compound, symmetry, case, method, calculated band-gap energy [eV], lab value
indium(I) selenide (In2Se), Cmcm, "(001) facet, t_film = 9.0 Å", DFT-LDA, 0.00, -
strontium palladium antimonide (SrPd2Sb), Pnma, "(100) facet, t_film = 7.8 Å", GGA-PBEsol, 0.00, -
ordered HfS1.6Se0.4, C2/m, "freestanding sheet, 2-layer", DFT-LDA, 0.86, "bulk HfS1.6Se0.4 (alloy, P-3m1): band gap = 1.73 eV (300 K, optical absorption edge)"
Y-Pd-Au compound YPd2Au8, C2/m, "(100) facet, t_film = 14.4 Å", GGA-PBEsol, 0.00, -
MnNi5Al2, I4/mmm, -, PBEsol+DMFT, 0.00, -
Ru2Si, C2/m, -, MGGAC, 0.00, -
V-Ag compound V3Ag2, Fmmm, -, DFT-LDA, 0.00, -
Co-Ni-Cu compound CoNiCu6, P3m1, "(11-20) facet, t_film = 6.2 Å", r²SCAN, 0.00, -